Simulation summary

Task: estimate the PBE result for η-carbide Al2NiTi3C.
Answer: computed gap between occupied and unoccupied bands at the sampled k-points (may overestimate the band gap, reported as 0 below 0.1 eV) 0.00 eV

Q: What does LAK give for Ga3Ir4Si [Im-3m]?
A: The E_f is -0.37 eV atom⁻¹.

Task: estimate the PET-OMAD-S (machine-learned potential) result for WS3 [Imma].
Answer: cell volume per atom 18.9 Å³ per atom

Q: What does PBE give for Al2Ga [I4/mmm] (ε_[100] = +0.8%, uniaxial) (remark: doubtful: the k-mesh, or the interpolation on it, may be too coarse)?
A: The N(E) within ~0.2 eV of EF is 0.348 states/eV per atom and the mean magnitude of the group velocity on the Fermi surface is 13.30 10⁵ m/s.

Task: estimate the PBEsol result for AlSc2N3 [C2/c] (remark: doubtful).
Answer: conduction-band effective mass 0.29 m_0

Q: What does PET-OMat-S (machine-learned potential) give for Hg5S4Te [I-4m2]?
A: The elastic stiffness coefficient c44 is 16.75 GPa, the Poisson's ratio (Voigt–Reuss–Hill average) is 0.364, the speed of sound (longitudinal, polycrystalline) is 2.946 km/s, the vt (polycrystal) is 1.362 km/s and the Debye temperature (elastic) is 149.0 K.

Task: estimate the PBEsol result for Zr2Y2O7 pyrochlore (biaxial ε∥ = -1.6%, (001) plane).
Answer: conduction-band effective mass 0.70 m_0

Task: estimate the PBE+D3(BJ) result for WNbSe4 [C2/m] (biaxial ε∥ = -1%, (100) plane).
Answer: first-shell Se bond distance (max.) 2.586 Å and strain along the (100) plane normal 0.343 %

Task: estimate the HSE06 result for MoVO5 [P4/n].
Answer: largest on-site spin moment 0.998 μ_B
Experiment gives it an ordered moment of 0.41 μB (for V, 2 K, neutron powder diffraction).

Q: What does PBE give for Ni2Ho3P6 [I4/mmm]?
A: The lattice constant a is 3.882 Å and the c is 26.68 Å.

Task: estimate the r2SCAN+SOC result for rock-salt BiSc [Fm-3m].
Answer: cell volume per atom 27.0 Å³ per atom

Q: What does PET-OMAD-S (machine-learned potential) give for Zr3N [R-3c] (biaxial ε∥ = -1.5%, (0001) plane)?
A: The lowest optical phonon frequency at Γ (imaginary shown as negative) is 109.3 cm-1.